Task: estimate the Boltzmann equation in r²SCAN, with Ag's mass set to 24.3 result for kesterite Ag2ZnGeS4 (I-4) (temperature: 300, mass of: Ag, mass: 24.3).
Answer: mean lattice thermal conductivity at 300 K by the Boltzmann equation in r2SCAN, with one element's mass changed 1.57 W/(m K), lattice thermal conductivity in its best direction at 300 K by the Boltzmann equation in r2SCAN, with one element's mass changed 1.60 W/(m K), lattice thermal conductivity in its worst direction at 300 K by the Boltzmann equation in r2SCAN, with one element's mass changed 1.52 W/(m K), ratio of the best direction's lattice thermal conductivity to the worst's at 300 K by the Boltzmann equation in r2SCAN, with one element's mass changed 1.05, mean lattice thermal conductivity with one isotope of each element at 300 K by the Boltzmann equation in r2SCAN, with one element's mass changed 1.58 W/(m K) and mean width of the phonons, as a share of their frequency, at 300 K by the Boltzmann equation in r2SCAN, with one element's mass changed 6.43 %

Task: estimate the r²SCAN+U result for Mn2GeO4 (Fd-3m).
Answer: volume 11.2 Å³/atom

Experiment gives NaGe3P3 (Pmc21) an optical gap of 2.06 eV (at an unstated temperature, by diffuse reflectance).
Task: estimate the hybrid DFT (HSE06) result for NaGe3P3 (Pmc2_1).
Answer: theoretical band gap 1.80 eV

Task: estimate the r²SCAN+rVV10 result for In2SnSe4 (C2/m).
Answer: energy of formation -0.58 eV/atom

Task: estimate the r²SCAN+rVV10 result for Hg2CdSe3 (Cc).
Answer: bulk modulus 53 GPa

Task: estimate the r²SCAN+rVV10 result for MgRhBi (F-43m).
Answer: net moment 0.00 μB/atom

Q: What does DFT (r2SCAN) give for InWO4 (Cmmm)?
A: The energy of formation is -2.03 eV/atom.

Task: estimate the HSE06+D3 result for La3Sc5O12 (Ia-3d).
Answer: static permittivity 15.6

Task: estimate the HSE06, on the structure from r²SCAN+U result for Li2FeScSi4O12 (C2).
Answer: electronic permittivity 3.02

Q: What does the Bethe-Salpeter equation for an X-ray absorption spectrum (on r²SCAN's bands) give for HgBeS2 (I-42d)?
A: The cross-section at the first peak of the S K edge by the Bethe-Salpeter equation is 0.23 Mb.

Task: estimate the DFT (PBEsol) result for inverse trirutile Cr2WO6 (temperature: 300) (remark: without scattering by spins).
Answer: lattice thermal conductivity in its best direction at 300 K by the Boltzmann equation in PBEsol 20.61 W/(m K), mean lattice thermal conductivity with one isotope of each element at 300 K by the Boltzmann equation in PBEsol 20.33 W/(m K), lattice thermal conductivity along a at 300 K by the Boltzmann equation in PBEsol 20.61 W/(m K), lattice thermal conductivity along b at 300 K by the Boltzmann equation in PBEsol 20.61 W/(m K) and lattice thermal conductivity along c at 300 K by the Boltzmann equation in PBEsol 19.15 W/(m K)

Q: What does G0W0 from r²SCAN (with r²SCAN's spin-orbit coupling added) give for cubic perovskite BaSiO3 (Pm-3m)?
A: The theoretical least direct gap by G0W0 with spin-orbit coupling is 3.89 eV and the theoretical excess of the least direct gap over the band gap by G0W0 with spin-orbit coupling is 0.00 eV.

Task: estimate the PBEsol, for the best-conducting or the mean polarisation result for CoPbGe (F-43m) (wavelength: 555, thickness: 200) (remark: above a zero of ε1 at 2.14 eV that is too damped to count).
Answer: energy of the lowest plasmon for the best-conducting or the mean polarisation 14.63 eV

Q: What does r²SCAN+U give for Cu2CoO4 (Fd-3m)?
A: The largest atomic moment is 2.29 μB, the magnetisation is 0.16 T, the size of the spin polarisation at Fermi level is 13 % and the lead of parallel spins over the best other order is -108 meV per magnetic atom.

Q: What does r²SCAN+rVV10 give for NdSCl (P21/c)?
A: The volume is 26.9 Å³/atom.

Q: What does DFT (r2SCAN) give for KNa8In4 (I4/mmm)?
A: The phonon-limited resistivity at 300 K along the best direction in r2SCAN, with any correction for spin-orbit coupling is 8.83 μΩ cm.